With r2SCAN, we obtain for a (110)-oriented slab of PdNiCu4 (roughly 9 Å in thickness, outermost Cu sites occupied by Zn) an E_vac − EF of 4.61 eV.
With PBEsol, we obtain for a Zr2TiRuN4(010) slab in P2_1/m, No. 11 (8.0 Å thick) a surface energy of 2.71 J m⁻².
With optB86b-vdW, we obtain for a MgZrN2(100) slab in Pnma, No. 62 (9.6 Å thick) (remark: doubtful: it includes the strain energy of another functional's geometry) a surface energy of 1.63 J m⁻².
Calculations on Si substituting for Ga in Rb3GaF6 in P-1 (1 in 4) with r2SCAN yield a calculated largest eigenvalue gap in the neighborhood of the Fermi level of 6.591 eV and a calculated energy separation between the highest filled and lowest empty states of 0.000 eV.
Calculations on CaLa2Pt2PdSn3 in Amm2, No. 38 with PET-OMat-S (machine-learned potential) yield a volume per atom of 23.7 A^3/atom.
Calculations on a (110)-oriented slab of PdAl2 (~15 Å thick) with r2SCAN yield a density of states within about 0.2 eV of the Fermi energy of 0.382 states/eV per atom.
With r2SCAN+rVV10, we obtain for a neutral Se vacancy (VSe) (site 3 of 5) in ZrPt3Se5Te3 in P3m1, No. 156 (36-atom supercell) a largest displacement of a host atom of 0.221 Å.
Calculations on In substituting for Pb (next to 6 Se) in Pb5Se2Te3 in C2/m (1 in 15) with LDA (remark: doubtful: it includes the strain energy of another functional's geometry) yield a substitution energy of 0.53 eV.
Measurements on In2S3 (R-3c) find a volume of 21.83 Å³/atom (diffraction). Calculations on In2S3 in R-3c with PBEsol+D3(BJ) yield a volume per atom of 21.9 A^3/atom.
With LAK, we obtain for Ba6ScPbO2 in Fm-3m, No. 225 a volume per atom of 35.7 A^3/atom.
With PET-OMat-S (machine-learned potential), we obtain for a CaIr4Si2(001) slab in P4_2/mnm, No. 136 (9.6 Å thick) a surface energy of 1.92 J m⁻².
With vdW-DF-C09, we obtain for a TiV3(101) slab in P4/nmm, No. 129 (8.7 Å thick) a density of states within about 0.2 eV of the Fermi energy of 1.394 states/eV per atom.